Crystal & Space group & Case & experimental value & Functional & Remark & top zone-centre optical mode [cm-1] \\
\hline
trigonal ordered Al0.25Ga0.75P & P3m1, No. 156 & shear strain of +5.4% between the [0001] and [1-100] directions & - & LDA & without LO-TO splitting & 448 \\
rhombohedral Ga3InP2As2 & R3m, No. 160 & shear strain of +3.38% between the [0001] and [1-100] directions & - & PBEsol & without LO-TO splitting & 356 \\
orthorhombic ordered Si0.5Sn0.5 & Pmma, No. 51 & - & - & r2SCAN & without LO-TO splitting & 406 \\
cubic YAl3 & Pm-3m, No. 221 & using the Mg3Y cell parameters & - & PBEsol & without LO-TO splitting & 177 \\
Zr3SSe5 & P3m1 & +2% biaxial strain in the (0001) plane & - & r2SCAN+D3(BJ) & without LO-TO splitting & 301 \\
orthorhombic Mn2Fr2BrCl5 & Amm2, No. 38 & +1.6% uniaxial deformation along [100] & - & HSE06 & not the ground state; without LO-TO splitting & 261 \\
NbAs2 & C2/m & +1.5% biaxial strain in the (001) plane & unstrained NbAs2 (monoclinic, C2/m): highest zone-centre phonon 300 cm⁻¹ (single crystal, 10 K, polarized Raman scattering) & PBEsol & without LO-TO splitting & 286 \\
Nb2C & P-3m1 & -3.6% uniaxial strain along [0001] & - & PBEsol & without LO-TO splitting & 643 \\